DFT results

Formula & Symmetry & System & Theory & Remark & Result & experiment \\
\hline
PtSeTe & P3m1 & at 0.5 GPa & PBE+D3(BJ) & - & density of states within about 0.2 eV of the Fermi level 0.338 states/eV per atom; mean Fermi velocity 5.246 10⁵ m/s & - \\
Ge (germanium) & - & - & PW91 & - & density of states within about 0.2 eV of the Fermi level 0.016 states/eV per atom & - \\
MoP (molybdenum monophosphide) & P-6m2 & uniaxially strained by -1% along [11-20] & DFT-PBEsol & - & density of states within about 0.2 eV of the Fermi level 0.376 states/eV per atom; mean Fermi velocity 6.409 10⁵ m/s; energy relative to the unstrained cell 1.265 meV/atom; uniaxial stress, positive in tension -2.979 GPa & - \\
PtPdSi2 & Pmc21 & (001) biaxial strain, ε = +2% & AM05 & - & density of states within about 0.2 eV of the Fermi level 0.258 states/eV per atom & - \\
SrHf3O6 & P4/mmm & in the SrTi3O6 lattice & DFT-PBEsol & - & density of states within about 0.2 eV of the Fermi level 0.498 states/eV per atom & - \\
Mg6As3Bi & R-3m & -1.5% biaxial strain in the (0001) plane & rSCAN & - & density of states within about 0.2 eV of the Fermi level 0.036 states/eV per atom & - \\
HfZr4N5 & R-3m & (0001) biaxial strain, ε = +2% & DFT-PBE & - & density of states within about 0.2 eV of the Fermi level 0.341 states/eV per atom; energy relative to the unstrained cell 12.21 meV/atom; mean in-plane stress, positive in tension 8.310 GPa & - \\
Fe2PtNi & Pmmm & - & DFT-r2SCAN & - & density of states within about 0.2 eV of the Fermi level 0.582 states/eV per atom; mean Fermi velocity 4.645 10⁵ m/s; spin polarisation near the Fermi level -51.63 %; largest spin moment on one atom 3.027 μB & - \\
TiMoN2 & P-6m2 & -1% biaxial strain in the (10-10) plane & DFT-PBEsol & - & density of states within about 0.2 eV of the Fermi level 0.357 states/eV per atom; mean Fermi velocity 2.117 10⁵ m/s; energy relative to the unstrained cell 4.958 meV/atom; mean in-plane stress, positive in tension -7.625 GPa & - \\
AuAlO2 & R-3m & at 6 GPa & revPBE+D3(BJ) & doubtful & density of states within about 0.2 eV of the Fermi level 0.028 states/eV per atom & - \\
Au2HgInSn & P-6m2 & - & SCAN & - & density of states within about 0.2 eV of the Fermi level 0.335 states/eV per atom & - \\
Pt3Cd3Ga2 & Pmm2 & - & DFT-PBE & - & density of states within about 0.2 eV of the Fermi level 0.344 states/eV per atom & - \\
La2CrMnS6 & Fm-3m & in the La2TiMnS6 lattice & DFT (LDA) & - & density of states within about 0.2 eV of the Fermi level 0.322 states/eV per atom; spin polarisation near the Fermi level 67.83 %; largest spin moment on one atom 3.510 μB & - \\
PtSi (platinum monosilicide) & P63mc & - & DFT (LDA) & - & density of states within about 0.2 eV of the Fermi level 0.317 states/eV per atom; mean Fermi velocity 9.290 10⁵ m/s; energy relative to the Pnma structure 419.9 meV/atom & - \\
Ti2CSi & R-3m & - & DFT-PBE & - & density of states within about 0.2 eV of the Fermi level 0.464 states/eV per atom; mean Fermi velocity 4.081 10⁵ m/s & - \\
PtNiSi2 & Pmn21 & - & RPBE & - & density of states within about 0.2 eV of the Fermi level 0.272 states/eV per atom & - \\
fcc elemental tantalum & - & - & DFT (LDA) & - & density of states within about 0.2 eV of the Fermi level 1.193 states/eV per atom; mean Fermi velocity 5.895 10⁵ m/s & - \\
L10 NiFe & - & (001) plane strained biaxially by +2%, remaining dimensions unchanged & DFT-r2SCAN & - & density of states within about 0.2 eV of the Fermi level 0.630 states/eV per atom; mean Fermi velocity 4.824 10⁵ m/s; spin polarisation near the Fermi level -53.48 %; largest spin moment on one atom 2.926 μB & unstrained NiFe (alloy, Fm-3m): ordered moment 2.6 μB (for Fe, neutron diffuse scattering) \\
BaCuGaP2 & I-4m2 & - & DFT-PBEsol & doubtful & density of states within about 0.2 eV of the Fermi level 0.113 states/eV per atom & - \\
InGaAs2N4 & P3m1 & - & DFT-r2SCAN & - & density of states within about 0.2 eV of the Fermi level 0.113 states/eV per atom & - \\
La2PbSnO6 & P4/mmm & - & DFT (LDA) & doubtful & density of states within about 0.2 eV of the Fermi level 0.288 states/eV per atom & - \\
Sn2Si3Ge5 & R3m & - & DFT-r2SCAN & - & density of states within about 0.2 eV of the Fermi level 0.036 states/eV per atom & - \\
ZrGa3 & Pm-3m & - & DFT-PBEsol & doubtful & density of states within about 0.2 eV of the Fermi level 0.479 states/eV per atom; mean Fermi velocity 7.052 10⁵ m/s & - \\
Ni3Pd & Fm-3m & pressurized to 7.5 GPa & DFT-PBEsol & - & density of states within about 0.2 eV of the Fermi level 1.589 states/eV per atom; mean Fermi velocity 2.461 10⁵ m/s; spin polarisation near the Fermi level -46.97 %; largest spin moment on one atom 0.581 μB & - \\